{"compound": "monoclinic CaAlSiO₄F", "space_group": "#15", "method": "r2SCAN", "formation energy from the elements [eV atom⁻¹]": -3.44, "measured": "formation enthalpy -2733 kJ/mol (298.15 K, thermodynamic retrieval using the calorimetric entropy)"}